Simulation summary

Q: What does DFT (r2SCAN) give for FeCo7 (R-3m)?
A: The mean atomic volume is 10.8 Å³ per atom.

Q: What does r²SCAN+U give for Fe5Te2O12 (P-1)?
A: The mean atomic volume is 11.1 Å³ per atom.

Task: estimate the DFT (r2SCAN) result for LiScGe (P-62m).
Answer: mean atomic volume 17.4 Å³ per atom

Task: estimate the DFT (r2SCAN) result for CoVO3 (Pna21).
Answer: mean atomic volume 10.3 Å³ per atom

Q: What does r²SCAN+U give for NiMn2OsO6 (P21/c)?
A: The mean atomic volume is 10.4 Å³ per atom.

Task: estimate the r²SCAN+U result for monoclinic Na2CoSiO4.
Answer: mean atomic volume 12.6 Å³ per atom

Task: estimate the r²SCAN+U result for NaTl2FeF6 (Fm-3m).
Answer: mean atomic volume 15.1 Å³ per atom

Task: estimate the DFT (r2SCAN) result for Cr3Si (Pm-3n) (spin-paired calculation).
Answer: mean atomic volume 11.2 Å³ per atom
Measurements on Cr3Si (Pm-3n) find a volume of 11.81 Å³/atom (diffraction).

Q: What does r²SCAN+rVV10 give for Rb2CuInBr6 (R3)?
A: The mean atomic volume is 31.3 Å³ per atom.

Task: estimate the r²SCAN+rVV10 result for Sr2ThS3 (P63/mmc).
Answer: mean atomic volume 25.6 Å³ per atom

Task: estimate the DFT (r2SCAN) result for ErMoAl4Ge2 (R-3m).
Answer: mean atomic volume 19.3 Å³ per atom

Task: estimate the r²SCAN+rVV10 result for CoIr2Zn5 (Pbam).
Answer: mean atomic volume 13.1 Å³ per atom

Task: estimate the DFT (r2SCAN) result for Na2VF4 (Cmmm).
Answer: mean atomic volume 13.9 Å³ per atom

Task: estimate the r²SCAN0 result for InPS4 (I-4).
Answer: mean atomic volume 24.7 Å³ per atom
Experiment gives it a volume of 23.87 Å³/atom (diffraction).

Task: estimate the DFT (r2SCAN) result for La2AlO3N (P4/nmm).
Answer: mean atomic volume 13.9 Å³ per atom

Task: estimate the r²SCAN+rVV10 result for Cu3BrCl2 (Imm2) (spin-paired calculation).
Answer: mean atomic volume 19.9 Å³ per atom